Task: estimate the DFT-PBEsol result for TaV2Ir3Rh3Zn3 (space group Imm2, no. 44).
Answer: cell volume per atom 13.7 Å^3/atom

Q: What does DFT (LDA) give for Ga2Al2As3Sb (space group Fmm2)?
A: The cell volume per atom is 23.7 Å^3/atom.

Task: estimate the PET-OMat-S+D3(BJ) (machine-learned potential) result for zinc-blende BeS (space group F-43m, no. 216) (uniaxial [110] strain of +1%).
Answer: cell volume per atom 14.0 Å^3/atom

Q: What does DFT-PBEsol give for B20 CoSi (space group P213, no. 198) (uniaxial [111] strain of +3%)?
A: The cell volume per atom is 10.7 Å^3/atom.

Q: What does hybrid DFT (HSE06) give for TiRhCu4 (space group F-43m, no. 216)?
A: The cell volume per atom is 12.7 Å^3/atom.

Q: What does MACE-MPA-0 (machine-learned potential) give for MoRh2 (space group Cmcm, no. 63)?
A: The cell volume per atom is 14.5 Å^3/atom.

Task: estimate the DFT-PBEsol result for Sr2CaSb2 (space group Cmc21, no. 36).
Answer: cell volume per atom 36.0 Å^3/atom

Task: estimate the r2SCAN+D3(BJ) result for BaCa (space group R-3m, no. 166).
Answer: cell volume per atom 51.7 Å^3/atom

Q: What does DFT (r2SCAN) give for L21 NbFe2Al ((110) in-plane biaxial strain of +1%)?
A: The cell volume per atom is 12.8 Å^3/atom.

Task: estimate the hybrid DFT (HSE06) result for PdAgC2 (space group P63/mmc, no. 194).
Answer: cell volume per atom 12.5 Å^3/atom

As measured, MgAg3 (Pm-3m) has a volume of 17.34 Å³/atom (diffraction).
Task: estimate the EAM (force field) result for MgAg3 (space group I4/mmm, no. 139).
Answer: cell volume per atom 18.2 Å^3/atom

Q: What does MACE-MPA-0 (machine-learned potential) give for K2MnCl5Br (space group I4mm)?
A: The cell volume per atom is 28.3 Å^3/atom.

Task: estimate the DFT (r2SCAN) result for Li2InGaS4 (space group I-4, no. 82).
Answer: cell volume per atom 21.4 Å^3/atom

Task: estimate the hybrid DFT (HSE06) result for BeCdGeS4 (space group I-4, no. 82).
Answer: cell volume per atom 21.0 Å^3/atom

Q: What does WC give for KCdP (space group P-6m2, no. 187)?
A: The cell volume per atom is 27.6 Å^3/atom.

Experiment gives unstrained Ni2CuSn (Fm-3m) a volume of 13.05 Å³/atom (diffraction).
Q: What does PET-MAD-S 1.6 (machine-learned potential) give for Ni2CuSn (space group I4/mmm) (-1% biaxial strain in the (001) plane)?
A: The cell volume per atom is 12.8 Å^3/atom.